tetragonal Ba3BrFeTe4 (space group No. 140) by DFT-PBE -> maximum on-site magnetic moment 3.33 Bohr magnetons, magnetisation μ0M 0.00 T, lowest energy among non-FM spin configurations, referenced to FM -55 meV per magnetic atom
triclinic CeLuNp2O6 (space group No. 1) by DFT-r2SCAN -> maximum on-site magnetic moment 3.26 Bohr magnetons, magnetisation μ0M 0.71 T, lowest energy among non-FM spin configurations, referenced to FM 2 meV per magnetic atom
ZnNiMn3O8 (space group P1) by DFT-PBE -> maximum on-site magnetic moment 2.37 Bohr magnetons, magnetisation μ0M 0.62 T, lowest energy among non-FM spin configurations, referenced to FM -89 meV per magnetic atom
Na2CrReO6 (space group C2/m) by r2SCAN+U -> maximum on-site magnetic moment 2.25 Bohr magnetons, magnetisation μ0M 0.00 T, lowest energy among non-FM spin configurations, referenced to FM -75.7 meV per magnetic atom
cubic Mn4SbTe3 (space group No. 215) by DFT-r2SCAN -> maximum on-site magnetic moment 4.30 Bohr magnetons, magnetisation μ0M 0.00 T, magnitude of the spin polarisation P at the Fermi energy 0.0 %, lowest energy among non-FM spin configurations, referenced to FM -30.7 meV per magnetic atom
hexagonal ITe3Zr2 (space group No. 186) by r2SCAN+rVV10 -> maximum on-site magnetic moment 0.47 Bohr magnetons, magnetisation μ0M 0.06 T, magnitude of the spin polarisation P at the Fermi energy 7 %, lowest energy among non-FM spin configurations, referenced to FM -0.1 meV per magnetic atom
monoclinic Cu2Fe2S3Se (space group No. 5) by r2SCAN+rVV10 -> maximum on-site magnetic moment 3.34 Bohr magnetons, magnetisation μ0M 0.00 T, lowest energy among non-FM spin configurations, referenced to FM -388 meV per magnetic atom
orthorhombic KNaNi2O4 (space group No. 25) by r2SCAN+U -> maximum on-site magnetic moment 1.79 Bohr magnetons, magnetisation μ0M 0.00 T, lowest energy among non-FM spin configurations, referenced to FM -142 meV per magnetic atom
monoclinic BaCu2Mn2S4 (space group No. 10) by DFT-r2SCAN -> maximum on-site magnetic moment 3.83 Bohr magnetons, magnetisation μ0M 0.00 T, lowest energy among non-FM spin configurations, referenced to FM -337 meV per magnetic atom
tetragonal CsFeK4O4 (space group No. 82) by DFT-PBE -> maximum on-site magnetic moment 3.36 Bohr magnetons, magnetisation μ0M 0.00 T, magnitude of the spin polarisation P at the Fermi energy 0.0 %, lowest energy among non-FM spin configurations, referenced to FM -17 meV per magnetic atom
cubic Fe3Pd (space group No. 225) by DFT-r2SCAN -> maximum on-site magnetic moment 3.17 Bohr magnetons, magnetisation μ0M 2.08 T, magnitude of the spin polarisation P at the Fermi energy 57 %, lowest energy among non-FM spin configurations, referenced to FM 129.1 meV per magnetic atom
Sr2NbMoO6 (space group I4/m) by HSE06+D3 -> maximum on-site magnetic moment 1.48 Bohr magnetons, magnetisation μ0M 0.00 T, lowest energy among non-FM spin configurations, referenced to FM -107 meV per magnetic atom
rhombohedral NaNi2O4 (space group No. 166) by r2SCAN+rVV10 -> maximum on-site magnetic moment 1.60 Bohr magnetons, magnetisation μ0M 0.00 T, lowest energy among non-FM spin configurations, referenced to FM -8 meV per magnetic atom
tetragonal CsMnNbO4 (space group No. 82) by r2SCAN+U -> maximum on-site magnetic moment 4.04 Bohr magnetons, magnetisation μ0M 0.00 T, lowest energy among non-FM spin configurations, referenced to FM -6 meV per magnetic atom
orthorhombic Ce2Ni2Sn (space group No. 71) by DFT-PBE -> maximum on-site magnetic moment 0.60 Bohr magnetons, magnetisation μ0M 0.16 T, magnitude of the spin polarisation P at the Fermi energy 58 %, lowest energy among non-FM spin configurations, referenced to FM 14 meV per magnetic atom
cubic Ni3Zn (space group No. 221) by DFT-r2SCAN -> maximum on-site magnetic moment 0.54 Bohr magnetons, magnetisation μ0M 0.39 T, magnitude of the spin polarisation P at the Fermi energy 57 %, lowest energy among non-FM spin configurations, referenced to FM 49 meV per magnetic atom
trirutile iron(III) tellurate by r2SCAN+rVV10 -> maximum on-site magnetic moment 3.89 Bohr magnetons, magnetisation μ0M 0.00 T, lowest energy among non-FM spin configurations, referenced to FM -134 meV per magnetic atom [experimental value: ordered moment 4.19 μB (powder, for Fe, 4.2 K, neutron diffraction)]
tetragonal KS2V (space group No. 122) by DFT-PBE -> maximum on-site magnetic moment 1.64 Bohr magnetons, magnetisation μ0M 0.22 T, magnitude of the spin polarisation P at the Fermi energy 100 %, lowest energy among non-FM spin configurations, referenced to FM 65 meV per magnetic atom
double perovskite LiO6Pr2Ru by DFT-r2SCAN (remark: 4f moments left out) -> maximum on-site magnetic moment 1.56 Bohr magnetons, magnetisation μ0M 0.00 T, lowest energy among non-FM spin configurations, referenced to FM -17 meV per magnetic atom
tetragonal La2MoO5 (space group No. 87) by DFT-PBE -> maximum on-site magnetic moment 0.29 Bohr magnetons, magnetisation μ0M 0.00 T, lowest energy among non-FM spin configurations, referenced to FM -22 meV per magnetic atom
orthorhombic CrKMnSe2 (space group No. 66) by DFT-r2SCAN -> maximum on-site magnetic moment 4.00 Bohr magnetons, magnetisation μ0M 0.00 T
tetragonal copper cobaltite (CuCo2O4) (space group No. 141) by DFT-r2SCAN -> maximum on-site magnetic moment 0.52 Bohr magnetons, magnetisation μ0M 0.00 T
cubic CrF6KTl2 (space group No. 225) by r2SCAN+U -> maximum on-site magnetic moment 2.40 Bohr magnetons, magnetisation μ0M 0.21 T, lowest energy among non-FM spin configurations, referenced to FM 0.0 meV per magnetic atom
monoclinic Co2MnN (space group No. 5) by DFT-r2SCAN (remark: the magnetic order is undecided) -> maximum on-site magnetic moment 2.77 Bohr magnetons, magnetisation μ0M 1.63 T, magnitude of the spin polarisation P at the Fermi energy 43 %, lowest energy among non-FM spin configurations, referenced to FM 1 meV per magnetic atom
monoclinic FeS5Tl2 (space group No. 5) by DFT-r2SCAN -> maximum on-site magnetic moment 3.38 Bohr magnetons, magnetisation μ0M 0.00 T, lowest energy among non-FM spin configurations, referenced to FM -436 meV per magnetic atom
double perovskite CoFeO6Sr2 (space group No. 225) by DFT-r2SCAN -> maximum on-site magnetic moment 2.71 Bohr magnetons, magnetisation μ0M 0.74 T, magnitude of the spin polarisation P at the Fermi energy 88 %, lowest energy among non-FM spin configurations, referenced to FM 57 meV per magnetic atom [experimental value: SrFe0.5Co0.5O3 (alloy, Pm-3m): saturation moment per atom 0.604 μB]
cubic chromic chloride (CrCl3) (space group No. 221) by DFT-PBE -> maximum on-site magnetic moment 2.58 Bohr magnetons, magnetisation μ0M 0.00 T, lowest energy among non-FM spin configurations, referenced to FM -85.6 meV per magnetic atom [experimental value: CrCl3 (hexagonal): ordered moment 2.7 μB (for Cr, neutron diffraction); CrCl3 (phase not stated): saturation magnetisation 0.388 T (1.5 K)]
trigonal cobaltous fluoride (CoF2) (space group No. 164) by r2SCAN+U -> maximum on-site magnetic moment 2.66 Bohr magnetons, magnetisation μ0M 0.50 T, lowest energy among non-FM spin configurations, referenced to FM -11.6 meV per magnetic atom [experimental value: CoF2 (P42/mnm): ordered moment 2.57 μB (for Co, at a low temperature)]
hexagonal Bi3CoHf5 (space group No. 193) by DFT-r2SCAN -> maximum on-site magnetic moment 0.63 Bohr magnetons, magnitude of the spin polarisation P at the Fermi energy 0.0 %
rhombohedral Ce2Cu11Pd6 (space group No. 166) by DFT-PBE -> maximum on-site magnetic moment 0.73 Bohr magnetons, magnetisation μ0M 0.06 T, magnitude of the spin polarisation P at the Fermi energy 57 %, lowest energy among non-FM spin configurations, referenced to FM 3 meV per magnetic atom
tetragonal Cr2F6KTl (space group No. 97) by r2SCAN+U -> maximum on-site magnetic moment 3.10 Bohr magnetons, magnetisation μ0M 0.00 T, lowest energy among non-FM spin configurations, referenced to FM -3 meV per magnetic atom
monoclinic F6O2RuV (space group No. 7) by r2SCAN+U -> maximum on-site magnetic moment 1.24 Bohr magnetons, magnetisation μ0M 0.00 T, lowest energy among non-FM spin configurations, referenced to FM -264 meV per magnetic atom